Calculated properties

- CaMgAu2In2 in P-3m1, lattice parameters set to SrMgAu2In2 values: HSE06 frequency of the lowest Γ-point optical mode (negative values denote imaginary frequencies) 33.92 1/cm
- VNi6Bi in P4/mmm, -3% biaxial strain in the (001) plane, other dimensions held: HISS calculated Eg 0.0 eV
- La3CoSn in Pm-3m, +1.6% biaxial strain in the (111) plane: SevenNet-l3i5 (machine-learned potential) (remark: without LO-TO splitting) highest-frequency Γ mode without LO–TO splitting 149 1/cm
- Cd2HgMgS4 in Pmm2: r2SCAN calculated minimum direct band gap 1.410 eV
- epsilon-Ti2N in P42/mnm: SG4 electronic density of states near the Fermi level (within about 0.4 eV) 0.502 states/eV per atom
- W2RhC in P63/mmc: r²SCAN+SOC calculated Eg 0.0 eV
- ordered MoSe0.5Te1.5 in Pm, +3% strain along the [100] axis, no transverse cell relaxation: r²SCAN+D3(BJ) average distance from each atom to its closest neighbor 2.647 angstrom, smallest first-neighbour distance of selenium 2.501 angstrom, longest Se–neighbour distance in the first coordination sphere 2.532 angstrom
- Nb2CN in Amm2: HSE06 electronic density of states near the Fermi level (within about 0.4 eV) 0.268 states/eV per atom
- GaBP2 in Cm: r²SCAN+D3(BJ) average high-frequency dielectric constant 9.717, directionally averaged long-wavelength refractive index 3.117
- Y3ScO in Pm-3m: LAK volume 24 Å³/atom
- Au4Sc in I4/m: r2SCAN intrinsic resistivity at 300 K 11 micro-ohm cm
- Ti3Mo2WGe2Si in Amm2: r2SCAN density 8.298 g/cm^3, average distance from each atom to its closest neighbor 2.560 angstrom, lattice parameter a 3.273 angstrom, lattice constant b 12.12 angstrom, lattice constant c 6.992 angstrom, average nearest-neighbor distance around Mo (CN = 4) 2.531 angstrom
- LaAuZn2Al in Imm2: PBEsol polycrystalline P-wave velocity 3.953 km s⁻¹, speed of sound (shear waves, polycrystal) 1.895 km s⁻¹, θD from elastic constants 234.7 K
- MgCd3SSe3 in R3m, +1% biaxial strain in the (0001) plane: TASK calculated Eg 2.4 eV
- Cd3PBrI2 in Pm: r2SCAN lattice parameter a 7.223 angstrom, lattice constant b 4.436 angstrom, lattice constant c 7.762 angstrom, density 4.688 g/cm^3, average distance from each atom to its closest neighbor 2.638 angstrom, conventional unit cell angle β 91.29 °
- CuAgHgSnSe2Te2 in C2, -0.8% equibiaxial strain in (010): PET-OMat-S (machine-learned potential) volume 30 Å³/atom
- zinc blende Si0.5Ge0.5 in F-43m, [001] axis strained uniaxially by +2.4%: GFN1-xTB (tight binding) (remark: without LO-TO splitting) highest-frequency Γ mode without LO–TO splitting 328 1/cm; vs expt.: Si0.5Ge0.5 (diamond-type random alloy, Fd-3m): highest zone-centre phonon 490 cm⁻¹ (film, 300 K, Raman scattering)
- YWB4 in P6/mmm: SCAN heat of formation -0.4 eV/atom
- Ba2TlSbO6 in I4/m: PBEsol heat of formation -2.0 eV/atom
- Ti2VMoC4 in P2/m: LAK (remark: doubtful: it includes the strain energy of another functional's geometry) heat of formation -0.6 eV/atom
- HfSnS3Te in P3m1: rVV10 volume 26 Å³/atom
- CaMg2BiAs in P3m1: HSE06 calculated minimum direct band gap 1.177 eV
- CaZrBi2 in R-3m: HSE12s frequency of the lowest Γ-point optical mode (negative values denote imaginary frequencies) 87.58 1/cm
- Sr2Ag2SeTeF2 in P4mm: PBEsol c13 44.25 GPa, c33 66.29 GPa, c44 31.50 GPa, ν (Hill average) 0.299, polycrystalline P-wave velocity 3.796 km s⁻¹, speed of sound (shear waves, polycrystal) 2.032 km s⁻¹